DFT results

* Ag1 Zn3 Zr4 (No. 123): PET-OMat-S (machine-learned potential) wavenumber of the lowest-lying optical phonon at the Brillouin zone centre (negative if imaginary) 64.33 1/cm
* Ge1 Mo3 Nb3 Sn1 (No. 146): LDA+SOC density of states within about 0.2 eV of the Fermi energy 0.413 states/eV per atom
* Ca3La3As2PS3 (Cm): LDA ΔEf -1.87 eV/atom
* Na2ZnSiS2Se2 (Fmm2), +1.2% biaxial strain in the (010) plane: SCAN0 computed smallest valence-to-conduction band gap at the same k-point 3.461 eV
* NaLiCoSnO4 (P2/m): MACE-MPA-0 (machine-learned potential) bulk modulus K 90 GPa
* Mg3 Se5 Zn2 (No. 119): PBEsol+D3 (remark: without LO-TO splitting) maximum zone-center phonon frequency (no LO-TO splitting) 351 1/cm
* Ba1 Sr1 Te2 (No. 123): r2SCAN (remark: without LO-TO splitting) maximum zone-center phonon frequency (no LO-TO splitting) 118 1/cm
* CrB-type CaSi (Cmcm): r2SCAN (remark: without LO-TO splitting) maximum zone-center phonon frequency (no LO-TO splitting) 379 1/cm [experiment: CaSi (Cmcm): highest zone-centre phonon = 355.9 cm⁻¹ (film, micro-Raman at room temperature)]
* BaCoSiO6 (P312), on the lattice of BaIrSiO6: PBEsol wavenumber of the lowest-lying optical phonon at the Brillouin zone centre (negative if imaginary) 77.70 1/cm
* In3TaS4 (I-43m): LDA wavenumber of the lowest-lying optical phonon at the Brillouin zone centre (negative if imaginary) 19.36 1/cm
* Cl5 Cs3 Li2 (No. 44), on the lattice of Cs3Li2Br5: HSE06 computed bandgap energy 5.69 eV
* Ca2 O3 Zn1 (No. 11): HSE06 computed smallest valence-to-conduction band gap at the same k-point 4.864 eV, direction-averaged hole mass mh (harmonic mean) 1.031 mₑ
* Ag1 Pt1 Si2 Sr1 (No. 119): rMS-RPBEl atomic volume 19.2 Å^3/atom
* Ga3 Mg2 Ru1 (No. 166), -3% biaxial strain in the (0001) plane: PBEsol wavenumber of the lowest-lying optical phonon at the Brillouin zone centre (negative if imaginary) 49.19 1/cm
* vanadium ditelluride (VTe₂) (No. 187): LDA maximum local spin moment 1.069 μB
* HgAl2PbCl4 (C2/m): PBEsol atomic volume 24.8 Å^3/atom
* Pb1 Se1 Sn4 Te4 (No. 8): PET-OMat-S (machine-learned potential) atomic volume 32.7 Å^3/atom
* Al5 As3 In1 P3 (No. 156): SevenNet-l3i5 (machine-learned potential) ΔEf -0.50 eV/atom
* C2 Ge1 Pb3 (No. 44): LAK (remark: doubtful: it includes the strain energy of another functional's geometry) ΔEf 1.16 eV/atom
* Mn2 O6 Zr1 (No. 162): mTASK (remark: not the ground state) maximum local spin moment 3.112 μB
* Mo1 V1 W2 (No. 225): BEEF-vdW atomic volume 15.4 Å^3/atom
* Ga1 Zn1 Zr1 (No. 216): r2SCAN atomic volume 18.7 Å^3/atom
* Mo1 Ru1 Zr2 (No. 225): r2SCAN atomic volume 17.8 Å^3/atom
* Al3 Cu3 Se8 Si1 (No. 81): r²SCAN+SOC ΔEf -0.70 eV/atom
* Co1 Ir3 Sb4 Se4 (No. 146): r2SCAN electron effective mass m* 0.42 mₑ
* Ga1 Rh1 Sc1 (No. 187): PET-MAD-S 1.6 (machine-learned potential) atomic volume 16.7 Å^3/atom
* Cu2 Ge1 Si1 Zn4 (No. 187): r2SCAN density of states within about 0.2 eV of the Fermi energy 0.305 states/eV per atom
* In1 Ru1 Sc2 (No. 123): r2SCAN lattice parameter a 3.297 angstrom, unit cell dimension c 7.117 angstrom, density ρ 6.562 g/cc, mean nearest-neighbour (NN) spacing 2.858 angstrom, shortest center-to-vertex distance in the Ru coordination polyhedron 2.775 angstrom, maximum first-shell Ru–neighbour separation r_max 2.775 angstrom [experiment: a = 3.303, c = 7.052 Å (293 K, diffraction)]
* nickel(II) sulfide (NiS) (No. 216): LDA density of states within about 0.2 eV of the Fermi energy 0.910 states/eV per atom, mean carrier speed at the Fermi energy 5.542 10⁵ m/s, E − E(R3m) 79.13 meV/atom
* β-molybdenum monoboride (No. 63), +0.5% biaxial strain in the (010) plane: PBEsol (remark: without LO-TO splitting) maximum zone-center phonon frequency (no LO-TO splitting) 686 1/cm
* As1 Be2 P1 Sr1 (No. 107): PBEsol (remark: doubtful) mean electronic dielectric constant ε∞ 13.18, orientationally averaged refractive index in the long-wavelength limit 3.630
* SnC4Si (P1): PBEsol (remark: doubtful: the cells may differ in a second way, such as a distortion that only some of them made, so their differences needn't come from the stated change) density of states within about 0.4 eV of the Fermi energy 0.158 states/eV per atom